We ran HSE06 on Na2LiNi3O6 (space group P-1) and found that its sizes of the largest moments within atomic spheres (Ni) is 0.91 μB and its sizes of the largest moments within atomic spheres (O) is 0.13 μB. When Zn3Te2Se (space group Cc) is calculated with r2SCAN+rVV10, the electron density of states mass is 0.12 m_e, the effective density of conduction states at 300 K is 1e+18 per cm³, the distance to the next conduction band is 0.53 eV, the hole mass is 0.55 m_e, the hole density of states mass is 1.0 m_e and the effective density of valence states at 300 K is 2.5e+19 per cm³. We ran r2SCAN+U on CuMn4O8 (space group C2/m) and found that its electron mass (at 4° from c) is 1.2 m_e, its electron mass (along b) is 4.6 m_e and its electron mass (at 4° from the normal to the bc plane) is 11 m_e. We ran r2SCAN on Dy9Sb5O5 (space group P4/n) and found that its volume is 22.4 Å³ per atom. When it is measured, the volume is 22.41 Å³/atom (296 K, diffraction). When Ca2InGe2 (space group P4/mbm) is calculated with r2SCAN, the formation energy is -0.62 eV per atom. When CrCoIrAl (space group F-43m) is calculated with r2SCAN, the absorption of a small sphere in water (400 to 700 nm) is 6.7 μm²/μm³ and the absorption of a small sphere in water (700 to 1350 nm) is 4.2 μm²/μm³. When LaCoB3O7 (space group Cmme) is calculated with r2SCAN+U shifted to the HSE06 gap, the refractive index at 589 nm (along a) is 1.88, the refractive index at 589 nm (along b) is 1.87 and the refractive index at 589 nm (along c) is 1.89. When CaPdCu4 (space group P-6m2) is calculated with r2SCAN, the unscreened plasma energy of free electrons is 5.42 eV, the least unscreened plasma energy over polarisations is 5.26 eV, the lowest plasmon is 7.71 eV, the plasmonic quality −ε1/ε2 at 633 nm is 0.75, the sunlight absorbed by an opaque piece is 33 % and the daylight through a 10 nm film is 36 %. We ran r2SCAN on MnNi3Pt4 (space group Pmma) and found that its site moments (Mn) is 3.87 μB. We ran r2SCAN on Ba5Sc6O14 (space group Cmc21) and found that its energy above hull is 128 meV/atom, its cohesive energy is 6.33 eV/atom and its density is 4.26 g/cm³. We ran r2SCAN on MgTi4SnC2 (space group P-6m2) and found that its states at the Fermi level is 0.35 per eV per atom. We ran r2SCAN+SOC on In2TeO6 (space group P321) and found that its valence spin splitting is 7 meV and its conduction spin splitting is 0.00 meV. We ran r2SCAN+rVV10 on RaLaBr4 (space group C2/c) and found that its states at the Fermi level per eV per atom of its element (Ra 6d) is 0.014, its states at the Fermi level per eV per atom of its element (La 5d) is 0.27, its states at the Fermi level per eV per atom of its element (La 4f) is 0.22 and its states at the Fermi level per eV per atom of its element (Br 4p) is 0.003. We ran r2SCAN on Ba2Mg3Pd2 (space group C2/m) and found that its mean Bader basin volume (Ba) is 31.5 Å³, its mean Bader basin volume (Mg) is 14.2 Å³ and its mean Bader basin volume (Pd) is 43.0 Å³. When AcFeN3 (space group C2/m) is calculated with r2SCAN, the mean Bader basin volume (Fe) is 15.5 Å³, the mean Bader basin volume (Ac) is 25.0 Å³ and the mean Bader basin volume (N) is 14.9 Å³. We ran r2SCAN on SrLaGa3 (space group Cmcm) and found that its interband ε2 (3 eV) is 11 and its interband ε2 (5 eV) is 7.3.